We ran DFT-PBEsol on Sr2GaTaN4 (space group P4mm) and found that its lattice constant a is 3.894 Å, its lattice constant c is 7.872 Å, its density is 6.705 g/cm³ and its mean distance to the nearest neighbour is 2.082 Å. When ordered SnGe$_{1.5}$Si$_{0.5}$N$_{4}$ (space group Cm) (+1.5% equibiaxial strain in (001)) is calculated with DFT-PBEsol, the lattice constant a is 10.45 Å, the lattice constant b is 6.031 Å, the lattice constant c is 6.005 Å, the density is 6.412 g/cm³, the mean distance to the nearest neighbour is 1.963 Å and the shortest distance from N to its first shell of neighbours is 1.906 Å. When ordered TiSi$_{0.75}$Ge$_{0.25}$ (space group P2/m) (+1.2% equibiaxial strain in (001)) is calculated with DFT-PBEsol, the lattice constant a is 4.340 Å, the lattice constant b is 3.661 Å, the lattice constant c is 7.468 Å, the density is 4.891 g/cm³, the mean distance to the nearest neighbour is 2.602 Å and the shortest distance from Ge to its first shell of neighbours is 2.649 Å. We ran DFT-r2SCAN on Cd$_{2}$Zn$_{4}$S$_{3}$Te$_{3}$ (space group Cm) (+1% equibiaxial strain in (001)) and found that its lattice constant a is 13.99 Å, its lattice constant b is 4.222 Å, its lattice constant c is 11.70 Å, its density is 5.144 g/cm³, its mean distance to the nearest neighbour is 2.468 Å and its shortest distance from Te to its first shell of neighbours is 2.601 Å. We ran DFT-r2SCAN on Ge2Si (space group I-4m2) (-1% biaxial strain in the (001) plane) and found that its lattice constant a is 3.912 Å, its lattice constant c is 16.86 Å, its density is 4.464 g/cm³, its mean distance to the nearest neighbour is 2.401 Å, its shortest distance from Ge to its first shell of neighbours is 2.394 Å and its longest distance from Ge to its first shell of neighbours is 2.432 Å. When BaSr$_{2}$VAs$_{3}$ (space group Cmce) is calculated with DFT-PBE, the lattice constant a is 19.46 Å, the lattice constant b is 6.770 Å and the lattice constant c is 12.97 Å. When ordered Hf$_{0.5}$Zr$_{0.5}$NiAl (space group P$\bar{6}$2m) is calculated with DFT-PBEsol, the lattice constant a is 6.831 Å, the lattice constant c is 6.876 Å, the density is 7.907 g/cm³ and the mean distance to the nearest neighbour is 2.553 Å. When 1T-SnSe2 (space group P-3m1) (-1% biaxial strain in the (0001) plane) is calculated with PBE+D3(BJ), the lattice constant a is 3.803 Å, the lattice constant c is 6.074 Å, the density is 6.038 g/cm³, the mean distance to the nearest neighbour is 2.721 Å, the shortest distance from Sn to its first shell of neighbours is 2.721 Å and the longest distance from Sn to its first shell of neighbours is 2.721 Å. Experimentally, unstrained SnSe2 (P-3m1) has a = 3.811, c = 6.141 Å (diffraction). Experimentally, unstrained SnSe2 (trigonal, P-3m1) has a density of 6.01 g/cm³.